Compound & Symmetry & Case & measured & Method & Remark & Result \\
\hline
Ge$_7$C & P3m1 & +1.5% [0001]/[1$\bar{1}$00] shear strain & - & PBEsol & - & computed band-gap energy 0.0 eV \\
MoCaSr$_2$O$_6$ & Fm$\bar{3}$m & under 8 GPa & - & PBEsol & - & a-axis lattice constant 8.072 angstrom; mass density 5.142 g/cc; ⟨d$_{NN}$⟩ 2.106 angstrom; shortest O–neighbor distance in the first coordination shell 1.886 angstrom; largest O–ligand distance in the first coordination shell 1.886 angstrom; volume change -5.405 % \\
cubic thorium oxide & - & - & - & PBEsol+D3(BJ)-ATM & - & hole effective mass (harmonic mean over directions) 1.169 m_0 \\
Ti$_3$TaSi$_4$ & Pmmm & (001)-plane biaxial strain: +3% & - & LAK & - & N(E) within ~0.2 eV of E$_F$ 0.551 states/eV per atom \\
TiGeSi & C2/c & - & - & r²SCAN & - & N(E) within ~0.2 eV of E$_F$ 0.338 states/eV per atom \\
β-brass (CuZn) & Pm-3m & - & - & PET-OMAD-S (machine-learned potential) & without LO-TO splitting & top zone-centre optical mode 205 cm^-1 \\
TaVO5 & Pm & at 5 GPa & TaVO5 (Pnma) at ambient pressure: volume 16.19 Å³/atom (diffraction) & PET-OMAD-S (machine-learned potential) & - & cell volume per atom 12 Å³ per atom \\
BaAl2ZrO6 & P4/mmm & - & - & PBEsol & - & hole effective mass (harmonic mean over directions) 1.947 m_0 \\
ScLaB$_2$Te$_6$ & R$\bar{3}$ & - & - & r²SCAN & - & hole effective mass (harmonic mean over directions) 0.400 m_0 \\
L12 Pt3Ni & Pm-3m & - & - & r²SCAN & - & magnetic moment 0.0 Bohr magnetons per atom \\
ScAlBN3 & P3m1 & - & - & LDA & doubtful & electron band mass 2.26 m_0 \\
RuVSi & F$\bar{4}$3m & - & - & PBEsol & without LO-TO splitting & top zone-centre optical mode 291 cm^-1 \\